According to r2SCAN+rVV10, monoclinic BiNa2AsSe4 (space group P2/m) has an average atomic basin volume of sodium from Bader analysis of 9.6 Å^3, an average atomic basin volume of bismuth from Bader analysis of 22.8 Å^3, an average atomic basin volume of arsenic from Bader analysis of 18.1 Å^3 and an average atomic basin volume of selenium from Bader analysis of 34.2 Å^3. At the DFT-r2SCAN level, tetragonal intermetallic La3Cu2Ag (space group P4/mmm) shows an average atomic basin volume of lanthanum from Bader analysis of 24.4 Å^3, an average atomic basin volume of copper from Bader analysis of 24.9 Å^3 and an average atomic basin volume of silver from Bader analysis of 29.5 Å^3. At the DFT-r2SCAN level, tetragonal intermetallic Hf2WNi (space group P4/mmm) shows a C_abs/V of a small sphere in water (400–700 nm) of 15 μm²/μm³ and a C_abs/V of a small sphere in water (700–1350 nm) of 5.2 μm²/μm³. According to DFT-r2SCAN, anticotunnite Mg2Si (remark: metallic, and in good metals electrons carry most of the heat) has an electronic thermal conductivity from the Wiedemann–Franz law at room temperature of 12 W/(m·K), a Pugh's ratio B/G of 1.90, a compressional wave velocity of 6.86 km s⁻¹, a speed of sound (transverse waves) of 3.82 km s⁻¹, a mean sound velocity v_m of 4.25 km s⁻¹, a Θ_D of 470 K and a minimal lattice thermal conductivity (k_min) of 1.1 W/(m·K). As measured, Mg2Si (Fm-3m) has a mean speed of sound of 5.35 km/s (resonant ultrasound) and a Debye temperature of 570 K (from elastic constants, resonant ultrasound). According to r2SCAN+rVV10, tetragonal Cs3PCl7 (space group P4/mbm) has an energy separation to the next valence band of the same spin of 0.00 eV. According to DFT-r2SCAN, triclinic intermetallic Co5Ni4Pt (space group P1) has a d_NN(Co–Ni) of 2.41 Å, a first-neighbor distance r(Co–Co) of 2.43 Å and a d_NN(Ni–Pt) of 2.52 Å. At the DFT-r2SCAN level, monoclinic intermetallic Pd3Cu2Au4 (space group C2/m) shows a copper electric field gradient (V_zz) of 0.82 ×10²¹ V/m², a η_Q(Cu) of 0.07, an absolute value of the nuclear quadrupole coupling constant of copper of 4.38 MHz and a highest Cu NQR frequency of 2.19 MHz. According to DFT-r2SCAN, tetragonal intermetallic TiCrPd6 (space group P4/mmm) (remark: metallic, and in good metals electrons carry most of the heat) has a Pugh's ratio B/G of 2.68, a compressional wave velocity of 5.03 km s⁻¹, a speed of sound (transverse waves) of 2.51 km s⁻¹, a mean sound velocity v_m of 2.82 km s⁻¹, a Θ_D of 341 K and a minimal lattice thermal conductivity (k_min) of 0.93 W/(m·K). According to DFT-r2SCAN, SrTl2 (space group P63/mmc) has a B_0 of 34 GPa. According to DFT-r2SCAN, trigonal BaCsSbF6 (space group P3) has an absolute value of the nuclear quadrupole coupling constant of barium of 108 MHz, a highest Ba NQR frequency of 53.9 MHz, an antimony electric field gradient (V_zz) of -22.7 ×10²¹ V/m², a η_Q(Sb) of 0.00, an absolute value of the nuclear quadrupole coupling constant of antimony of 298 MHz and a highest Sb NQR frequency of 89.3 MHz. According to DFT-r2SCAN, triclinic Cu3Se2O6Cl2 (space group P-1) has an elastic stiffness C24 of 6.2 GPa, an elastic stiffness C25 of -1.5 GPa, an elastic stiffness C26 of 1.7 GPa, an elastic stiffness C34 of -1.7 GPa, an elastic stiffness C35 of -16.2 GPa and an elastic stiffness C36 of -2.2 GPa. According to r2SCAN+rVV10 shifted to the HSE06 gap, triclinic C20H20Cl4CuN14 (space group P-1) has a refractive index extrapolated to infinite wavelength of 1.75, an optical dielectric constant of 3.06, a 589 nm refractive index of 1.79, a long-wavelength birefringence of 0.145, a 589 nm birefringence of 0.163 and a V-number of 22. At the r2SCAN+U level, Rb2NaNiF6 (space group I4/mmm) shows a mass per unit volume of 4.21 g/cm3. At the DFT-r2SCAN level, monoclinic zinc titanium oxide Zn2TiO4 (space group C2) shows an effective electron mass at 18° to the [101] direction of 1.4 mₑ, an effective electron mass at 32° to the [10−1] direction of 2.2 mₑ and an electron effective mass along b of 2.4 mₑ. According to r2SCAN shifted to the HSE06 gap, monoclinic Sr2O2F2 (space group C2/m) has a 589 nm refractive index for polarization 35° off the c-axis of 1.54, a refractive index n at 39° from [100] (λ = 589 nm) of 1.57 and a n (E ∥ b, λ = 589 nm) of 1.64. At the DFT-r2SCAN level, monoclinic Ti2TeS2 (space group P2_1/m) shows a Ti 3d PDOS per atom integrated over occupied states of 2.8, an occupied Ti 3d band centre relative to E_F of -2.71 eV, a Te 5s PDOS per atom integrated over occupied states of 1.8, an occupied Te 5s band centre relative to E_F of -11.71 eV, a Te 5p PDOS per atom integrated over occupied states of 4.5 and an occupied Te 5p band centre relative to E_F of -3.28 eV. At the r2SCAN+rVV10 level, monoclinic Sr8AsN4 (space group C2/m) shows an elastic stiffness C11 of 74.6 GPa, an elastic stiffness C12 of 28.3 GPa, an elastic stiffness C13 of 15.2 GPa, an elastic stiffness C22 of 73.8 GPa, an elastic stiffness C23 of 14.1 GPa and an elastic stiffness C33 of 56.4 GPa. At the DFT-r2SCAN level, rhombohedral ScH6P3O12 (space group R3c) shows a bulk modulus under hydrostatic loading of 50.2 GPa. At the DFT-r2SCAN level, cubic radium zinc molybdenum oxide Ra2ZnMoO6 (space group Fm-3m) shows a pressure derivative of the band gap of -5.5 meV/GPa, a computed bandgap volume deformation potential α_V of 0.74 eV, a computed rate of change of the minimum vertical gap with the natural logarithm of volume of -1.79 eV and a bulk modulus under hydrostatic loading of 133 GPa. According to r2SCAN+U+rVV10, HfVI6 (space group P-31m) has a hafnium electric field gradient (V_zz) of -3.86 ×10²¹ V/m², a η_Q(Hf) of 0.00, an absolute value of the nuclear quadrupole coupling constant of hafnium of 314 MHz, a highest Hf NQR frequency of 67.3 MHz, a vanadium electric field gradient (V_zz) of -0.02 ×10²¹ V/m² and a η_Q(V) of 0.00. At the DFT-r2SCAN level, tetragonal intermetallic Ir3Pt (space group P4/mmm) shows a formation energy per atom of 0.04 eV atom⁻¹. According to r2SCAN shifted to the HSE06 gap, orthorhombic thallium silver neptunium sulfide TlAgNpS3 (space group Cmcm) has a refractive index extrapolated to infinite wavelength of 2.68, an optical dielectric constant of 7.17, a 589 nm refractive index of 3.07, a long-wavelength birefringence of 0.164, a 589 nm birefringence of 0.376 and an absorption threshold for vertical transitions at α = 1 μm⁻¹ of 2.07 eV. At the DFT-r2SCAN level, WFe4Pt (space group F-43m) shows a magnitude of m_s(W) with SOC of 0.98 Bohr magnetons, a magnitude of m_s(Fe) with SOC of 2.55 Bohr magnetons and a total spin moment (SOC included) of 8.79 μB per formula unit. According to DFT-r2SCAN, monoclinic C8H6N2O (space group P2_1/c) has a r2SCAN band gap without spin-orbit coupling of 3.22 eV.